r2SCAN meta-GGA gives rutile SnO2 [P42/mnm] an atomic volume of 12.1 Å3/atom. In experiments on SnO2 (P42/mnm), the volume is 11.92 Å³/atom (diffraction).
MACE-MPA-0+D3(BJ) (machine-learned potential) gives ZrS2 [P21/c] (+2.4% biaxial strain in the (001) plane) an energy difference ΔE with respect to the unstrained lattice of 10.58 meV atom⁻¹ and an average in-plane normal stress (+ tensile, − compressive) of 3.588 GPa.
rev-vdW-DF2 predicts that Zn4S3Se [Imm2] has a formation energy of -0.49 eV per atom.
DFT (PBEsol) gives ZnSe (remark: doubtful) an average electronic part of the relative permittivity of 7.429. Measurements on it find an electronic permittivity of 5.75 (zinc blende).
DFT-LDA gives rock-salt InSe (remark: doubtful: it includes the strain energy of another functional's geometry) a total-energy difference E − E_P63/mmc of 21.30 meV atom⁻¹.
DFT (PBE) predicts that cubic perovskite CsCdF3 (+1% biaxial strain in the (111) plane) has a unit-cell edge length a of 4.575 Å, a calculated density of 5.245 g/cm^3, an average nearest-neighbour interatomic distance of 2.473 Å, a smallest first-neighbour distance of cadmium of 2.287 Å, a maximum distance from Cd to its first-shell neighbors of 2.287 Å and a (111) out-of-plane strain of -0.969 %. Experimentally, unstrained CsCdF3 (cubic perovskite, Pm-3m) has a = 4.467 Å (300 K, synchrotron powder x-ray diffraction). Experimentally, unstrained CsCdF3 (perovskite (cubic), Pm-3m) has a density of 5.639 g/cm³ (298 K, X-ray).
PBE+U gives Na2BaV2O7 [Cmcm] an atomic volume of 12.4 Å3/atom.
HSE06@PBE gives NaMgHI2 [P2/m] a computed direct gap Eg,dir of 3.993 eV.
rSCAN gives Al (at 6 GPa) a density of electronic states g(E) within roughly 0.2 eV on either side of the Fermi level of 0.335 states/eV per atom and an average Fermi velocity of 15.41 10⁵ m/s.
revPBE predicts that AlSb [Cmcm] has an atomic volume of 24.8 Å3/atom. Measurements on AlSb (F-43m) find a volume of 28.86 Å³/atom (diffraction).
DFT (PBE) predicts that PtPdGe [P-62m] has a calculated density of 13.18 g/cm^3, an average nearest-neighbour interatomic distance of 2.538 Å, a unit-cell edge length a of 6.680 Å, a unit cell dimension c of 3.660 Å and a mean distance between the platinum site and the 4 closest atoms of 2.517 Å.
DFT (PBEsol) predicts that NiAs-type MgSe [P63/mmc] (remark: without LO-TO splitting) has a highest phonon wavenumber at q = 0 (without LO–TO splitting) of 370 cm-1.
DFT-LDA predicts that W3NbS7Se [P3m1] has a density of electronic states g(E) within roughly 0.4 eV on either side of the Fermi level of 0.191 states/eV per atom.
PBE+D3(BJ) predicts that ordered In0.5Ga0.5Se [P-6m2] has an elastic stiffness coefficient c33 of 38.75 GPa and an elastic stiffness coefficient c44 of 8.95 GPa.
DFT (PBE) predicts that W2CrO9 [P4/mmm] has a magnetic moment of 0.00 μB/atom.
GFN1-xTB (tight binding) predicts that Co3NiSi8 [Cmmm] (+1% biaxial strain in the (001) plane) has an energy difference ΔE with respect to the unstrained lattice of 1.248 meV atom⁻¹ and an average in-plane normal stress (+ tensile, − compressive) of 1.513 GPa.